Calculated properties

| Crystal | Symmetry | Theory | Result | measured |
|---|---|---|---|---|
| MgPbF4 | Cmc21 | HSE06 | calculated least direct gap 6.49 eV | - |
| AuSr | Fm-3m | r²SCAN | volume 32.0 Å³/atom | AuSr (P21/m): volume = 29.10 Å³/atom (diffraction) |
| Rb3TeO3F3 | R3 | r²SCAN | electronic permittivity 2.39; lowest optical vibration at Γ 48 cm⁻¹; highest vibration at Γ, with the longitudinal shift 798 cm⁻¹; mean frequency of the polar vibrations 92 cm⁻¹ | - |
| Bi2TlNa | Fm-3m | r²SCAN+rVV10 | volume 29.4 Å³/atom | - |
| KBr2Cl | C2/m | r²SCAN+rVV10 | energy above competing phases 27 meV/atom | - |
| AsTe3 | R-3m | optB86b-vdW | formation energy 0.03 eV/atom | - |
| MoKSbO6 | Ima2 | r²SCAN | formation energy -1.96 eV/atom | - |
| BiCa6AsN2 | Fm-3m | r²SCAN | net magnetic moment 0.00 μB/atom | - |